CsNa2SbO4 (#121); r2SCAN; V/N 18.2 A^3/atom
InBiO4 (#65); vdW-DF3-opt1; V/N 13.6 A^3/atom
Rb2ZrBr6 (I4/m); PBEsol; V/N 33.4 A^3/atom
Mg2HgSTe2 (Imm2); PET-OMat-S (machine-learned potential); V/N 31.3 A^3/atom
Ta3W2 (#139); PET-OMat-S (machine-learned potential); V/N 17.3 A^3/atom
TiNb2Ir9 (#164); PET-OMAD-S (machine-learned potential); V/N 14.4 A^3/atom
Nb11Ni (#71); HSE06; V/N 17.3 A^3/atom
Mg3NF3 (#221); optPBE-vdW; V/N 10.9 A^3/atom [expt.: volume 10.71 Å³/atom (diffraction)]
VSn2S3Se3 (#146); HSE06+D3(BJ); V/N 21.7 A^3/atom
ordered ZnS0.25Se0.5Te0.25 (#25); Stillinger-Weber (force field); V/N 23.6 A^3/atom
AsN (#12); HSE06+D3(BJ); V/N 22.5 A^3/atom
Fe6ZnGe (#123); r2SCAN; V/N 12.0 A^3/atom